First-principles data

Crystal; Space group; System; Theory; Result; lab value
C₂PtTb; Amm2; uniaxial strain ε = +1% along [100]; DFT (PBEsol); cell volume per atom 13.7 Å3/atom; -
C₈H₆N₂O₂S₄; P-1; pressurized to 1.5 GPa; r2SCAN+D3(BJ); "lattice constant a 4.602 angstrom; b-axis lattice constant 5.349 angstrom; unit-cell parameter c 10.15 angstrom; D_calc 1.956 g/cm³; mean nearest-neighbour distance 1.293 angstrom"; C8H6N2O2S4 (P-1): a = 4.733, b = 5.627, c = 10.879 Å (single crystal, 298 K, single-crystal X-ray diffraction, on the paper's own axes)